DFT results

| Formula | Symmetry | Case | Method | Result | measured |
|---|---|---|---|---|---|
| Na4MnNiCl8 | P2/m | - | PET-OMat-S (machine-learned potential) | average volume per atom 22.4 Å3/atom | - |
| Na2ReIBr5 | - | freestanding sheet | r²SCAN | magnetization M 0.33 μB/atom | - |
| Zn4TeSe3 | P-43m | - | PBE+U | electron effective mass m* 0.09 m_0 | - |
| monoclinic In2Ge2O7 | - | - | PBE0@PBE | computed bandgap energy 4.51 eV | band gap 4.43 eV |
| NbWSe3Te | P3m1 | Bi(Nb) defect, sublattice concentration 1/4 | PBE+D3(BJ) | substitution energy 3.45 eV | - |
| Cu | - | (001) film, about 7 Å thick, with Ru for the outermost Cu | GGA-PBEsol | DOS near EF (about ±0.2 eV) 1.120 states/eV per atom | - |
| Ba2OTe | C2/m | ε_biaxial = +0.75%, strain plane (11-20) in the ordered-cell basis | GGA-PBE | computed widest band gap in the vicinity of the Fermi level 0.980 eV; computed ε(lowest unoccupied) − ε(highest occupied) 0.980 eV | unstrained Ba2OTe (P4/nmm): optical gap 3.0 eV (approximate value) |
| rhombohedral BiI3 | - | freestanding sheet, 2-layer-thick film | PBEsol+D3 | ionization potential 6.40 eV | BiI3 (R-3): ionisation energy 6.3 eV (film, ultraviolet photoelectron spectroscopy) |
| alpha-PbO | - | freestanding sheet, 2-layer-thick film | r2SCAN+rVV10 | electron affinity (EA) 2.16 eV | - |
| TiMoTe4 | Pmn21 | - | r2SCAN+rVV10 | DOS near EF (about ±0.4 eV) 0.625 states/eV per atom | - |
| InBi | F-43m | (110) surface, 9.5 Å film | GGA-PBE | electron affinity (EA) 3.83 eV | - |
| HfSc3N4 | Pm-3m | C(N) defect (next to 2 Hf and 4 Sc), sublattice concentration 1/16 | r²SCAN | substitution energy 2.36 eV | - |
| InGa2P3 | I-4m2 | - | HSE06@PBE | computed widest band gap in the vicinity of the Fermi level 2.003 eV; computed ε(lowest unoccupied) − ε(highest occupied) 2.003 eV | - |
| Al2CO | P-6m2 | (11-20) surface, 8.6 Å film | DFT-LDA | surface energy per unit area 1.46 J/m² | - |
| GeBi2Te4 | R-3m | Bi(Ge)^{0} defect, 28-atom supercell, elemental reference states | vdW-DF-cx | E_f 0.35 eV | - |
| ordered TiSi0.75Ge0.25 | Fmmm | v(Ge)^{0} defect, 32-atom supercell, elemental reference states | PET-MAD-S 1.6 (machine-learned potential) | E_f 1.51 eV | - |
| BiSbSeTe2 | R3m | sheet, 1 layer | RPBE+D3 | cleavage energy 0.32 J/m² | - |
| Ni3Al5 | P4/mmm | - | GGA-PBEsol | C33 156.7 GPa; C44 82.77 GPa; Hill-averaged Poisson ratio 0.331 | - |
| SiO2 | Ima2 | v(Si)^{0} defect, 36 atoms per supercell | GGA-PBE | average outward relaxation of the first-neighbor shell around the defect -0.098 Å; largest atomic shift in the host crystal 0.564 Å | - |
| BAlNP | R3m | (11-20) surface, 7.9 Å film | GGA-PBEsol | ionization potential 5.16 eV | - |
| CSi3 | P3m1 | B(Si) defect (site 6 of 6), sublattice concentration 1/24 | PET-OMat-S (machine-learned potential) | substitution energy -1.43 eV | - |
| BaScAlB2O7 | R3 | - | GGA-PBE | formation energy -2.92 eV per atom | - |
| In4GaAlAs5P | Cm | - | GGA-PBE | mixing enthalpy with respect to Cm In4GaAlAs6 and Cm In4GaAlP6 4.605 meV/atom | - |
| TiSiC2 | P3m1 | In(Ti) defect (site 3 of 3), sublattice concentration 1/9 | r²SCAN | net μ_spin per cell 0.991 μB; maximum spin magnetic moment on a single atom 0.063 μB | - |